Simulation summary

compound & space group & method & volume [Å³/atom] & measured \\
\hline
Sn2IrO6 & P42/mnm & r²SCAN & 11.7 & - \\
Ca10Se3F16 & Pmm2 & r²SCAN & 15.5 & - \\
La2YWO3N3 & P21 & r²SCAN & 14.2 & - \\
orthorhombic La2TiO5 & - & HSE & 15.4 & volume 15.32 Å³/atom (diffraction) \\
P4Se3 & R3m & rev-vdW-DF2 & 25.7 & - \\
boron nitride & P63/mmc & r²SCAN & 9.3 & volume 9.04 Å³/atom (diffraction) \\
zirconium tin oxide (Zr2SnO2) & I4/mmm & r²SCAN & 16.0 & - \\
YAgGe2Te4 & R3m & r²SCAN & 30.1 & - \\
yttrium zirconium oxide (Y4Zr3O12) & C2/m & r²SCAN & 13.4 & - \\
lead lanthanum titanium oxide (Pb4La4Ti7O24) & P3 & r²SCANh & 12.2 & - \\
nickel orthogermanate & Pnma & r²SCAN+U & 10.7 & - \\
potassium sodium titanium chloride (KNaTiCl6) & P21 & r²SCAN+U+rVV10 & 24.7 & - \\